Computed values

## BaMgOPo (P6$_3$mc), +2% equibiaxial strain in (0001)
PBEsol results
remark: without LO-TO splitting
top zone-centre optical mode: 616 1/cm

## LiIn$_2$SbTe$_2$ (I-4m2)
PBEsol results
remark: without LO-TO splitting
top zone-centre optical mode: 335 1/cm

## In2AlN3 (P-3m1), +2.4% biaxial strain in the (0001) plane
PBEsol results
remark: without LO-TO splitting
top zone-centre optical mode: 573 1/cm

## MgTiRhIn (F-43m)
PET-OMAD-S (machine-learned potential) results
remark: without LO-TO splitting
top zone-centre optical mode: 309 1/cm

## Sr$_2$SeH$_2$ (I4/mmm)
PBEsol results
remark: without LO-TO splitting
top zone-centre optical mode: 929 1/cm

## NbRhCu4 (F-43m), at 6 GPa
PET-MAD-S 1.6 (machine-learned potential) results
remark: without LO-TO splitting
top zone-centre optical mode: 414 1/cm

## CaAsH (P2$_1$/m)
r2SCAN results
remark: without LO-TO splitting
top zone-centre optical mode: 1995 1/cm

## moganite (SiO$_2$) (C2/c)
r2SCAN+D3(BJ)-ATM results
remark: without LO-TO splitting
top zone-centre optical mode: 1199 1/cm
experiment: SiO2 (rutile (stishovite), P42/mnm): highest zone-centre phonon 967 cm⁻¹ (Raman scattering)

## MoPt (P-6m2), on the lattice of MoRu
r2SCAN results
remark: without LO-TO splitting
top zone-centre optical mode: 244 1/cm

## Nb$_2$PtAu (I4/mmm)
HSE06 results
remark: without LO-TO splitting
top zone-centre optical mode: 223 1/cm

## CrAu5 (P4/mmm)
PBEsol results
remark: not the ground state; without LO-TO splitting
top zone-centre optical mode: 221 1/cm

## Tl2SiSe3 (P-1), -2.4% biaxial strain in the (001) plane
r2SCAN results
remark: without LO-TO splitting
top zone-centre optical mode: 457 1/cm

## YInSbAsO$_8$ (I-4m2)
r2SCAN results
remark: without LO-TO splitting
top zone-centre optical mode: 892 1/cm

## BaNi$_2$P$_2$ (I4/mmm), (001) in-plane biaxial strain of +3.6%, no out-of-plane cell relaxation
CHGNet 0.3.0 (machine-learned potential) results
remark: without LO-TO splitting
top zone-centre optical mode: 220 1/cm

## LaLuY$_2$O$_6$ (Pm), uniaxial ε_[100] = +1%, ε$_⊥$ = 0
PBEsol results
remark: without LO-TO splitting
top zone-centre optical mode: 572 1/cm

## InAl$_3$P$_2$Sb$_2$ (Cm), lattice fixed to that of GaAl$_3$P$_2$Sb$_2$
r2SCAN results
remark: without LO-TO splitting
top zone-centre optical mode: 457 1/cm

## YNbO4 (Cmmm)
PBEsol results
remark: without LO-TO splitting
top zone-centre optical mode: 784 1/cm
experiment: YNbO4 (M fergusonite (monoclinic), C2/c): highest zone-centre phonon 815 cm⁻¹ (powder, Raman-active modes only, Raman spectroscopy)

## Pt$_2$Fe$_7$ (P-31m)
PBEsol results
remark: doubtful: the cells may be in different spin or electronic states, so their differences needn't come from the stated change; without LO-TO splitting
top zone-centre optical mode: 269 1/cm

## Ag$_2$ZnGeTe$_4$ (I-4), +2.4% shear deformation between [100] and [001]
r2SCAN results
remark: without LO-TO splitting
top zone-centre optical mode: 215 1/cm

## ScSn (Cmcm)
HSEsol results
remark: without LO-TO splitting
top zone-centre optical mode: 240 1/cm

## Ti4PAsBiSb (P2/m), +3% biaxial strain in the (001) plane, other dimensions held
r2SCAN results
remark: without LO-TO splitting
top zone-centre optical mode: 407 1/cm

## BeZnTe2 (P3m1)
PET-OMAD-S+D3(BJ) (machine-learned potential) results
remark: without LO-TO splitting
top zone-centre optical mode: 475 1/cm

## CaSc$_2$HfO$_6$ (R-3)
MACE-MPA-0 (machine-learned potential) results
remark: without LO-TO splitting
top zone-centre optical mode: 608 1/cm

## ZrSnO4 (Cmmm)
optB88-vdW results
remark: without LO-TO splitting
top zone-centre optical mode: 741 1/cm